In2Sb2AlP5 (No. 8), lattice parameters set to In2Ga2AlP5 values by GGA-PBE -> near-Fermi-level density of states (DOS, window half-width ≈ 0.2 eV) 0.099 states/eV per atom
Li2Cu2SeTe (P4mm) by GGA-PBEsol -> lowest q = 0 optical phonon frequency ν_opt (minus sign if imaginary) 50.16 1/cm
Li2BiNbO6 (No. 146) by GW (G₀W₀@PBE) -> calculated electronic band gap 2.67 eV
InGa3Te2Se2 (No. 156), at p = 2 GPa by HSE06 -> calculated min. direct gap 0.657 eV
PdNiGeSi (No. 6), at p = 9 GPa by r2SCAN+rVV10 -> near-Fermi-level density of states (DOS, window half-width ≈ 0.4 eV) 0.253 states/eV per atom
Nb4CN3 (No. 221), lattice parameters set to Hf4CN3 values by PET-OMat-S (machine-learned potential) -> compression modulus 221 GPa
Hf2Si6C7Ge (No. 156) by MACE-MPA-0 (machine-learned potential) (remark: without LO-TO splitting) -> highest-frequency Γ mode without LO–TO splitting 843 1/cm
In3GaAsSb3 (No. 25) by GGA-PBEsol -> polycrystalline shear modulus in the Voigt-Reuss-Hill approximation 23.49 GPa, VRH-averaged elastic modulus E 60.49 GPa
InB3N3Sb (Pmm2) by r2SCAN+D3(BJ) (remark: doubtful: it includes the strain energy of another functional's geometry) -> E_form -0.21 eV/atom
TaNb3C4 (Pmm2), +3.6% biaxial strain in the (100) plane, other dimensions held by GGA-PBEsol -> average nearest-neighbour interatomic distance 2.254 Å, shortest Nb–X distance (X in the first shell) 2.221 Å, maximum first-shell Nb–neighbour separation r_max 2.412 Å
WC-type MoN (No. 187) by PBE+D3(BJ) -> mean atomic volume 9.9 Å³/atom; vs measured: MoN (P63mc): volume 10.01 Å³/atom (diffraction)
Zr2VN3 (No. 12), +1% biaxial strain parallel to (001) by GGA-PBEsol -> magnetic moment 0.00 Bohr magnetons per atom
SiGe7 (P-43m), +2% biaxial strain in the (110) plane by r²SCAN -> mean atomic volume 23.3 Å³/atom
Cd3SeTe2 (No. 156) by GW (G₀W₀@LDA) -> calculated electronic band gap 0.95 eV
SeS2 (C2), at 4 GPa by PET-MAD-S 1.6+D3(BJ) (machine-learned potential) -> mean atomic volume 21.1 Å³/atom
LiInS2 (P3m1) by GW (G₀W₀@PBE) -> calculated electronic band gap 1.98 eV; vs measured: LiInS2 (Pna21): band gap 3.56 eV (298 K)
Cu2InGaO4 (P-3m1), +2.4% biaxial strain in the (0001) plane by PBE0 -> calculated electronic band gap 2.32 eV
Ca3In (Fm-3m) by GGA-PBE -> crystal density 2.984 g/cm^3, average nearest-neighbour interatomic distance 3.489 Å, unit-cell parameter a 8.058 Å, ⟨d⟩ from the In site to its 8 NNs 3.489 Å; vs measured: a = 7.86 Å (Fe3Al type (D0_3))
CdZnCl4, 2D sheet, ε_biax = +2% in plane by optB88-vdW -> E_vac − E_CBM 4.34 eV
NbWC (No. 156), -1% [11-20] uniaxial strain by vdW-DF-C09 -> mean atomic volume 13.0 Å³/atom
Ni6BGa2 (No. 189), lattice parameters set to Ni6BSi2 values by GGA-PBE -> Fermi-level density of states 0.668 states/eV per atom
InN by GGA-PBEsol (remark: doubtful) -> polycrystalline shear modulus in the Voigt-Reuss-Hill approximation 52.76 GPa, VRH-averaged elastic modulus E 140.0 GPa, stiffness matrix element C11 212.6 GPa, stiffness matrix element C12 108.0 GPa, stiffness matrix element C13 88.41 GPa, stiffness matrix element C33 221.0 GPa; vs measured: C12 104 GPa (298 K); InN (P63mc): C11 225 GPa (film, grazing-incidence inelastic x-ray scattering), C13 108 GPa (film, grazing-incidence inelastic x-ray scattering), C33 265 GPa (film, grazing-incidence inelastic x-ray scattering)
LiCuF2 (No. 123) by r2SCAN+rVV10 (remark: doubtful) -> near-Fermi-level density of states (DOS, window half-width ≈ 0.2 eV) 0.117 states/eV per atom
CrN (No. 139) by MS2 -> maximum local spin moment 2.552 μ_B; vs measured: CrN (orthorhombic antiferromagnetic, Pnma): ordered moment 2.36 μB (for Cr, neutron diffraction)